{"compound": "tetragonal Ni2ZrB2", "space_group": "I4/mmm", "method": "HSE12+SOC", "density of electronic states g(E) within roughly 0.2 eV on either side of the Fermi level [states/eV per atom]": 0.337}
{"compound": "Ba2Cd4P2SbAs", "space_group": "I4mm", "method": "DFT-LDA", "V/N [Å³ per atom]": 29.2}
{"compound": "Ca3SiO", "space_group": "Imma", "method": "r2SCAN meta-GGA", "cell parameter a [Å]": 6.651, "cell parameter along the b axis [Å]": 9.409, "lattice parameter c [Å]": 6.676, "density ρ [g/cc]": 2.613, "mean distance to the closest neighbouring atom [Å]": 2.509, "average bond length from Ca to its 2 closest atoms [Å]": 2.364, "expt.": "a = 6.668, b = 9.43, c = 6.668 Å (single crystal, 295 K, single-crystal XRD, on the paper's own axes)"}
{"compound": "tetragonal Cd4BeSe5", "space_group": "I-4", "system": "at 2 GPa", "method": "DFT (PBEsol)", "remark": "doubtful", "static k value": 10.5}
{"compound": "trigonal WSiGe", "space_group": "P3212", "method": "BEEF-vdW", "remark": "without LO-TO splitting", "ω_max(Γ) [cm^-1]": 350}
{"compound": "hexagonal YHBrI", "space_group": "P63mc", "system": "uniaxial [0001] strain of -2%", "method": "HSE06+D3", "remark": "without LO-TO splitting", "ω_max(Γ) [cm^-1]": 1018}
{"compound": "orthorhombic SnSe", "space_group": "Cmc21", "method": "rev-vdW-DF2", "calculated minimum direct band gap [eV]": 0.638, "expt.": "SnSe (orthorhombic layered Pmcn, Pnma): smallest direct gap 1.05 eV (300 K, polarised white-light reflection/transmission)"}
{"compound": "tetragonal NbGe2", "space_group": "I4/mmm", "method": "DFT-LDA", "wavenumber of the lowest-lying optical phonon at the Brillouin zone centre (negative if imaginary) [cm^-1]": 165.3}
{"compound": "tetragonal AlZnBSe4", "space_group": "I-4", "method": "DFT (PBEsol)", "V/N [Å³ per atom]": 21.5}
{"compound": "Na2Rh", "space_group": "Fm-3m", "system": "at 2 GPa", "method": "SCAN", "magnetic moment [μB per atom]": 0.33}
{"compound": "monoclinic SbGa3Se4TeS", "space_group": "Cm", "method": "r2SCAN+SOC", "electron effective mass [m₀]": 0.48}
{"compound": "Sc2InGaN4", "space_group": "Amm2", "system": "-2.4% uniaxial strain along [100]", "method": "PBE0", "calculated electronic band gap [eV]": 3.19}
{"compound": "tetragonal LiKSe", "space_group": "P4/nmm", "system": "at 1.5 GPa", "method": "PET-OMat-S+D3(BJ) (machine-learned potential)", "Tr(κ_L)/3 at 300 K [W m-1 K-1]": 5.691, "κ_lat ⊥ c at 300 K [W m-1 K-1]": 6.776, "lattice thermal conductivity parallel to c (300 K) [W m-1 K-1]": 3.522, "isotopically pure lattice thermal conductivity κ_pure at 300 K, averaged over x, y and z [W m-1 K-1]": 6.122}
{"compound": "hexagonal SnInNi2", "space_group": "P-6m2", "method": "r2SCAN meta-GGA", "remark": "doubtful", "enthalpy of mixing ΔH_mix from the P63/mmc end members NiSn and NiIn [meV atom⁻¹]": -5.305}
{"compound": "tetragonal SnLa4Se2S", "space_group": "I4/mmm", "method": "rev-vdW-DF2", "V/N [Å³ per atom]": 29.5}
{"compound": "rhombohedral Ni3C", "method": "DFT (PBEsol)", "density of electronic states g(E) within roughly 0.2 eV on either side of the Fermi level [states/eV per atom]": 0.655}